DFT results

We ran vdW-DF-cx on the (110) surface of Ni3Sn2Sb2 (C2/m) (11.3 Å film) (remark: doubtful: it includes the strain energy of another functional's geometry) and found that its surface energy is 1.17 J/m2.

When a (11-20)-oriented surface of B2NP (R3m, no. 160) (7.2-Å-thick slab) is calculated with hybrid DFT (HSE06), the calculated band gap is 1.05 eV.

As measured, AgMg (Pm-3m) has a volume of 16.85 Å³/atom (diffraction). We ran DFT-PBE on AgMg (C2/m, no. 12) and found that its volume is 18.8 Å³/atom.

We ran DFT-PBEsol on Al2NP (P3m1, no. 156) (-2% biaxial strain in the (0001) plane, indexed on the ordered cell) and found that its lattice constant a is 3.390 Å and its lattice constant c is 5.839 Å.

We ran DFT-PBEsol on the (010) surface of SnS (Pnma) (8.0 Å film) and found that its mean distance to the nearest neighbour is 2.555 Å, its distance between the film's outermost nuclei is 5.908 Å and its shortest distance between two atoms is 2.510 Å.

We ran r2SCAN+D3(BJ)-ATM on a (10-10)-oriented surface of Al3Pt2 (P-3m1, no. 164) (7.3-Å-thick slab) (remark: doubtful) and found that its density of states within about 0.2 eV of the Fermi level is 0.234 states/eV per atom.

We ran DFT-PBE on the In_Ga defect in magnesium gallium oxide (I4_1/amd, no. 141) (1 in every 8 substituted) and found that its lattice constant a is 6.039 Å, its lattice constant c is 8.521 Å, its mean distance from the doped site to its 6 nearest neighbours is 2.167 Å and its change in volume per atom is 2.751 %.

We ran DFT (r2SCAN) on the (010) surface of ZrTi2N3 (Immm) (4.4 Å film) and found that its work function is 2.51 eV.